When InP (-2% biaxial strain in the (001) plane) is calculated with PET-OMat-S+D3(BJ) (machine-learned potential) (remark: without LO-TO splitting), the maximum zone-center phonon frequency (no LO-TO splitting) is 308 cm^-1. Experimentally, unstrained InP (zinc blende, F-43m) has a highest zone-centre phonon of 305 cm⁻¹ (single crystal, 300 K, Raman scattering).